Task: estimate the PET-OMat-S (machine-learned potential) result for NiPdSn (P4_2/mmc).
Answer: E_form -0.24 eV/atom

Task: estimate the PBEsol result for KBa2PO (P4/mmm).
Answer: bulk modulus 45 GPa

Task: estimate the rev-vdW-DF2 result for ordered Al0.75Ga0.25Te0.25Se0.5S0.25 (Pm) (remark: doubtful: it includes the strain energy of another functional's geometry).
Answer: enthalpy of mixing ΔH_mix from the Pm end members Ga4TeSe2S and Al4TeSe2S -15.93 meV atom⁻¹

Task: estimate the HSE06 result for MgRuO4 (Pnc2) (+1.6% biaxial strain in the (001) plane) (remark: doubtful: it relaxed to a cell whose proportions differ from the given one's by over 8%).
Answer: calculated min. direct gap 1.096 eV, strain energy per atom 3.928 meV atom⁻¹ and average in-plane stress (σ_xx + σ_yy)/2 (tensile > 0) 3.645 GPa

Task: estimate the HSE06 result for In3GaSbAs3 (Amm2).
Answer: calculated energy gap 0.33 eV

Q: What does HSE06 give for Y3Ru2Au (P4/mmm) (+1.5% uniaxial strain along [100])?
A: The DOS near E_F (about ±0.2 eV) is 0.441 states/eV per atom.

Q: What does DD-PBE0 give for cubic MgO2?
A: The calculated min. direct gap is 8.505 eV.
In experiments on MgO2 (Pa-3), the optical gap is 4.41 eV (nanostructure, UV-Vis absorption).

Q: What does PET-MAD-S 1.6 (machine-learned potential) give for CuIrW2 (Cmmm)?
A: The volume is 14.4 Å³ per atom.

Q: What does RS-DDH give for HKO2Se (P2_1/m) (in the unit cell of KSeO2F)?
A: The calculated energy gap is 5.57 eV.

Q: What does r2SCAN give for GaNOZn (Pmc2_1)?
A: The ρ_calc is 5.849 g/cc, the mean nearest-neighbour distance is 1.922 Å, the lattice constant a is 3.209 Å, the cell length b is 5.606 Å, the length of lattice vector c is 5.212 Å and the average distance from the Ga site to its 4 nearest neighbors is 1.912 Å.

Task: estimate the r2SCAN result for As3Ga5In2Sb4 (Cm).
Answer: lowest zone-center optical phonon frequency (negative if imaginary) 39.90 cm⁻¹

Task: estimate the r2SCAN result for Ag5Zn (P4/mmm).
Answer: bulk resistivity × MFP, c direction 9.590 10⁻¹⁶ Ω m²

Q: What does PET-OMat-S (machine-learned potential) give for TiPd5P (P4/mmm) (remark: without LO-TO splitting)?
A: The maximum zone-center phonon frequency (no LO-TO splitting) is 312 cm⁻¹.

Task: estimate the HSE06 result for Hf3MoRu2 (P4/mmm).
Answer: DOS near E_F (about ±0.2 eV) 0.555 states/eV per atom, Hill-averaged shear modulus G_H 89.75 GPa, Hill Young's modulus E_H 233.7 GPa, elastic constant C11 320.6 GPa, elastic constant C12 169.4 GPa and elastic constant C13 108.6 GPa

Task: estimate the PET-OMat-S (machine-learned potential) result for S3Sr2Y (P-3m1).
Answer: lowest zone-center optical phonon frequency (negative if imaginary) 97.46 cm⁻¹

Task: estimate the HSEsol result for ordered ScTe0.5Se0.5 (P-6m2) (uniaxially strained by +1.5% along [0001]).
Answer: DOS near E_F (about ±0.2 eV) 0.513 states/eV per atom and mean Fermi velocity ⟨v_F⟩ 3.531 10⁵ m/s

Q: What does PBEsol give for Ag3O (P-31m)?
A: The calculated energy gap is 0.00 eV.

Task: estimate the HSE06 result for ordered Ga0.125Al0.875N (Cmmm).
Answer: calculated min. direct gap 5.290 eV

Q: What does r2SCAN give for CrRuVZr (P4mm) (remark: doubtful; without LO-TO splitting)?
A: The maximum zone-center phonon frequency (no LO-TO splitting) is 278 cm⁻¹.

Q: What does vdW-DF3-opt1 give for NbS2Se2Sn (P-3m1)?
A: The volume is 21.9 Å³ per atom.

Task: estimate the PBEsol result for Al4SiC4 (P63mc) (+1.5% biaxial strain in the (0001) plane, other dimensions held) (remark: without LO-TO splitting).
Answer: maximum zone-center phonon frequency (no LO-TO splitting) 883 cm⁻¹

Task: estimate the BEEF-vdW result for AuTa5 (P2/m).
Answer: volume 18.2 Å³ per atom

Task: estimate the HSE06 result for Al3Ru2 (I4/mmm) (biaxial ε_∥ = -4.5%, (110) plane).
Answer: lowest zone-center optical phonon frequency (negative if imaginary) 139.9 cm⁻¹

Task: estimate the PET-OMat-S (machine-learned potential) result for ZrMoN (P31m).
Answer: lowest zone-center optical phonon frequency (negative if imaginary) 120.2 cm⁻¹

Q: What does HSEsol give for Cu2O (Fd-3m)?
A: The calculated energy gap is 2.64 eV.
In experiments on Cu2O (phase not stated), the band gap is 2.1 eV (direct, formed by oxidation in air at 1000-1030 C).

Task: estimate the r²SCAN+rVV10 result for Cd2Nb2S7 (C2/m) (remark: doubtful).
Answer: m_h* (harmonic average over directions) 0.536 mₑ

Q: What does mBEEF give for CoLa3Sn (Pm-3m)?
A: The calculated energy gap is 0.00 eV.

Task: estimate the r2SCAN result for HfPdCuIn (F-43m).
Answer: lattice constant a 6.457 Å, ρ_calc 11.43 g/cc, mean nearest-neighbour distance 2.796 Å, min. In–1NN distance 2.796 Å and longest In–neighbour distance in the first coordination sphere 2.796 Å

Task: estimate the HSE06 result for CaMgS2O8 (P-3m1).
Answer: volume 12.4 Å³ per atom

Q: What does PET-MAD-S 1.6 (machine-learned potential) give for AlAsIn2P2 (P3m1)?
A: The bulk modulus is 66 GPa.

Task: estimate the PBEsol result for YScPd2Ga2 (P-3m1) (remark: without LO-TO splitting).
Answer: maximum zone-center phonon frequency (no LO-TO splitting) 231 cm⁻¹

Q: What does HSE06 give for Ag2IrTi (P4/mmm)?
A: The calculated energy gap is 0.00 eV.